Computed values

crystal, space group, system, theory, remark, result, measured
UH2O4, Cmce, +3% (100) biaxial strain, PBEsol, doubtful, effective mass of electrons 4.08 m₀, -
intermetallic MnNb4, C2/m, -, r²SCAN, -, atomic volume 17 Å3/atom, -
ZrTa2SiC4, P3m1, -, LAK, -, enthalpy of formation -0.1 eV atom⁻¹, -
K2BaIrO4, I-4m2, -2% biaxial strain in the (001) plane, M06-SX, -, magnetic moment 0.0 μB/atom, -
NaRuBiSbO6, R3, "biaxially strained by +2.4% in the (0001) plane, cell otherwise fixed", CHGNet 0.3.0 (machine-learned potential), -, strain energy 9.254 meV per atom; average of the two in-plane principal stresses (tension taken as positive) 4.265 GPa, -
In3Ga2P2Sb3, C2, -, r²SCAN, -, atomic volume 29 Å3/atom, -
CoTiO3, Pnma, -, r²SCAN, -, hole effective mass (harmonic mean over directions) 4.700 m₀; maximum local spin moment 2.649 Bohr magnetons, "CoTiO3 (ilmenite, R-3): ordered moment 3.08 μB (for Co, 1.5 K, neutron powder diffraction)"
intermetallic Hf3MnPd12, P4/mmm, applied [001]–[110] shear of +1.5%, HISS, -, average DOS within approximately ±0.4 eV of the Fermi level 0.169 states/eV per atom; spin polarisation of the electronic states near the Fermi level 0.64 %, -
KLaO2 (potassium lanthanum oxide), P63/mmc, at the lattice parameters of KYO2, r²SCAN, -, effective mass of electrons 0.86 m₀, -
AgLiIn2Te4 (silver lithium indium telluride), P1, -, r²SCAN, doubtful: it includes the strain energy of another functional's geometry, enthalpy of formation -0.5 eV atom⁻¹, -
intermetallic PtLi8, I4/mmm, -2.4% (001) biaxial strain, r²SCAN, -, average DOS within approximately ±0.2 eV of the Fermi level 0.368 states/eV per atom, -
Mn2RuZnC (manganese ruthenium zinc carbide), P4/mmm, -, LDA, not the ground state, magnetic moment 0.7 μB/atom, -
MgPt5Pd2, I4/mmm, -, r²SCAN, -, enthalpy of formation -0.4 eV atom⁻¹, -
Ni6SiGe, I4/mmm, -, PBEsol, -, atomic volume 11 Å3/atom, -
L12 Fe3Ga, Pm-3m, +1% uniaxial deformation along [110], HSE06, -, average DOS within approximately ±0.2 eV of the Fermi level 0.415 states/eV per atom; spin polarisation of the electronic states near the Fermi level -38.90 %; maximum local spin moment 2.888 Bohr magnetons, "unstrained Fe3Ga (Fm-3m): ordered moment 2.18 μB (for Fe, 298 K, site D)"
CdMnSi (cadmium manganese silicide), P4/nmm, at the lattice parameters of MgMnSi, HSE06, doubtful, G_VRH 37.68 GPa; polycrystalline Young's modulus (Hill) 74.54 GPa; elastic modulus C11 80.64 GPa; elastic modulus C12 -3.69 GPa; elastic modulus C13 -6.82 GPa; elastic modulus C33 92.45 GPa, -